First-principles data

With vdW-DF-cx, we obtain for HfAu2 (I4/mmm, no. 139) a ΔE_f of -0.6 eV atom⁻¹.

With r2SCAN+rVV10, we obtain for 1T-TiS2 a ΔE_f of -1.5 eV atom⁻¹. When it is measured, the formation enthalpy is -407 kJ/mol (powder, thermochemical tables of Kubaschewski et al.).

With DFT (PBE), we obtain for La10OSe14 (I4_1/acd, no. 142) a ΔE_f of -2.1 eV atom⁻¹.

With optB88-vdW, we obtain for RbCuZrS3 (Cmcm) a ΔE_f of -1.4 eV atom⁻¹.

Calculations on B2 ScCu with optB88-vdW yield a ΔE_f of -0.3 eV atom⁻¹.

With vdW-DF2, we obtain for Ni3Sn4 (C2/m, no. 12) a ΔE_f of 0.0 eV atom⁻¹. Measurements on it find a formation enthalpy of -168 kJ/mol.

Calculations on Cr2GeC MAX phase (P6_3/mmc, no. 194) with LAK yield a ΔE_f of 0.1 eV atom⁻¹.

With BEEF-vdW, we obtain for Zn3P2S8 (P-4n2, no. 118) a ΔE_f of -0.5 eV atom⁻¹.

Calculations on CsInTe2 (C2/c, no. 15) with AM05 yield a ΔE_f of -0.7 eV atom⁻¹.

With r2SCAN meta-GGA, we obtain for Ti4Ni2O (Fd-3m) a ΔE_f of -1.2 eV atom⁻¹.

Calculations on perovskite KCuF3 (I4/mcm) with HSEsol yield a ΔE_f of -2.3 eV atom⁻¹.

With rVV10, we obtain for BaMnO3 (P6_3mc, no. 186) a ΔE_f of -2.5 eV atom⁻¹.